Compound; Space group; Case; Theory; Remark; Result; experimental value
Nb5Al2C3; R-3m; biaxial ε∥ = +2.25%, (0001) plane; DFT (PBE); -; DOS within ~0.2 eV of EF 0.354 states/eV per atom; -
Ag2S; Cmcm; optimized starting from the Cmc2_1 phase; r2SCAN meta-GGA; -; "density 6.708 g/cm^3; mean nearest-neighbour distance 2.442 Å; unit cell dimension a 4.743 Å; b lattice parameter 6.991 Å; lattice constant c 7.400 Å; minimum pair distance r_min around Ag sites 2.414 Å"; Ag2S (acanthite, P21/c): density = 7.22 g/cm³ (measured density)
CdHgZn2Te4; I-4; -; PBE+D3(BJ); -; electron effective mass 0.05 m₀; -
Sr2HfTiO6; Pmm2; -; DFT (PBE); -; electron effective mass 1.53 m₀; -
HfMoCAs; P3m1; -; PET-OMAD-S (machine-learned potential); -; lowest Γ-point phonon frequency excluding acoustic modes (imaginary reported as negative) 115.5 cm⁻¹; -
NbTi3Si4; Pmmm; biaxial ε∥ = +1.5%, (100) plane; PW91; -; cell volume per atom 15.3 Å3/atom; -
Mg5ZnO6; P31m; -; HSE06@PBE; -; computed energy band gap 4.56 eV; -
α-PbO2-type GeO2; -; -; DFT (PBEsol); -; "unit cell dimension a 4.328 Å; b lattice parameter 5.348 Å; lattice constant c 4.792 Å; density 6.266 g/cm^3; mean nearest-neighbour distance 1.876 Å"; GeO2 (phase not stated): density = 4.228 g/cm³ (given as specific gravity)
CaMgMn2Bi4; Pmm2; 4 GPa; PET-OMat-S (machine-learned potential); -; cell volume per atom 24.1 Å3/atom; -
NbCo2Al; P4/mmm; -; DFT (PBEsol); doubtful; bulk modulus 185 GPa; -
Cd2NF; R-3m; +0.5% strain applied along the [0001] axis; PET-OMat-S (machine-learned potential); -; cell volume per atom 15.3 Å3/atom; -
V2Ir3Cu3; P-4m2; -; WC; -; "DOS within ~0.2 eV of EF 0.923 states/eV per atom; spin polarization around the Fermi energy 34.62 %; max. atomic spin moment ms 0.793 μ_B"; -
orthorhombic MgGeN2; Pna2_1; biaxial ε∥ = -0.75%, (001) plane; PET-OMat-S (machine-learned potential); -; "strain energy per atom 1.405 meV atom⁻¹; direction-averaged in-plane stress σip (positive for tension) -2.518 GPa"; -
Mn2Au; Cmcm; -; WC; -; "DOS within ~0.4 eV of EF 1.052 states/eV per atom; max. atomic spin moment ms 3.097 μ_B"; Mn2Au (tetragonal I4/mmm): ordered moment = 4 μB (for Mn, neutron powder diffraction)
TiInN2; P4/mmm; -; DFT (PBEsol); -; lowest Γ-point phonon frequency excluding acoustic modes (imaginary reported as negative) 50.78 cm⁻¹; -
ScGaAlInO6; R3; +0.75% strain applied along the [0001] axis; SevenNet-0+D3(BJ) (machine-learned potential); -; lowest Γ-point phonon frequency excluding acoustic modes (imaginary reported as negative) 146.1 cm⁻¹; -
NiClI; R3m; at 4 GPa; DFT-LDA; doubtful; cell volume per atom 19.5 Å3/atom; -
Na2ZnNbO4; P-6m2; with the lattice vectors of Na2ZnVO4; DFT (PBE); -; DOS within ~0.2 eV of EF 0.115 states/eV per atom; -
VPtS4; C2/m; -; vdW-DF2; -; "DOS within ~0.2 eV of EF 0.367 states/eV per atom; spin polarization around the Fermi energy 73.56 %; max. atomic spin moment ms 1.227 μ_B"; -
La2NiZnSb4; P-4m2; biaxial ε∥ = -2.4%, (110) plane; DFT (PBE); -; cell volume per atom 25.0 Å3/atom; -
Y6ScGaN8; C2/m; -1% uniaxial strain along [001]; DFT (PBE); -; electron effective mass 0.22 m₀; -
β-Ge3N4; P63/m; +3% biaxial strain in the (0001) plane; HSE06@PBE; -; computed energy band gap 2.44 eV; -
NbWS2Te2; P3m1; -; PBE+D3(BJ); -; cell volume per atom 21.4 Å3/atom; -
hcp La; -; +2.4% strain applied along the [11-20] axis; DFT (PBEsol); -; "unit cell dimension a 3.675 Å; lattice constant c 5.896 Å; density 6.605 g/cm^3; avg. transverse strain εT -0.541 %"; unstrained La (dhcp, P63/mmc): density = 6.146 g/cm³ (297 K)
Mg5Se4Te; I-4m2; -; revPBE+D3(BJ); -; computed energy band gap 2.02 eV; -
rock-salt HfN; -; -; r2SCAN meta-GGA; -; cell volume per atom 11.5 Å3/atom; volume = 11.53 Å³/atom (diffraction)
dhcp Al; P63/mmc; +2% biaxial strain in the (0001) plane; DFT (PBE); -; lowest Γ-point phonon frequency excluding acoustic modes (imaginary reported as negative) 82.90 cm⁻¹; -
Mg4SnO5; R-3m; -; MACE-MPA-0 (machine-learned potential); -; "C44 26.74 GPa; Voigt-Reuss-Hill Poisson ratio ν_VRH 0.322; longitudinal sound velocity vl (polycrystalline) 6.845 km s⁻¹; transverse wave speed cT in a polycrystalline solid 3.509 km s⁻¹; Debye temperature ΘD from the average sound velocity 527.6 K"; -
Ti8Al2C3N3; P-3m1; -; DFT (PBEsol); doubtful: the average over energy may be far from the value at the Fermi level itself, and can even change the other way; DOS within ~0.4 eV of EF 0.436 states/eV per atom; -
B1 InN; -; -; DFT (PBE); -; "longitudinal sound velocity vl (polycrystalline) 5.869 km s⁻¹; transverse wave speed cT in a polycrystalline solid 3.390 km s⁻¹; Debye temperature ΘD from the average sound velocity 473.4 K"; InN (P63mc): Debye temperature = 660 K (298 K)
ZnGeN2; R3m; +2% uniaxial strain along [0001]; DFT (PBE); -; "strain energy per atom 3.437 meV atom⁻¹; σ (uniaxial, tension positive) 5.031 GPa"; -
Pt2CuIn; P4/mmm; -1% strain applied along the [100] axis; DFT (PBE); -; "DOS within ~0.2 eV of EF 0.275 states/eV per atom; strain energy per atom 0.502 meV atom⁻¹; σ (uniaxial, tension positive) -1.122 GPa"; -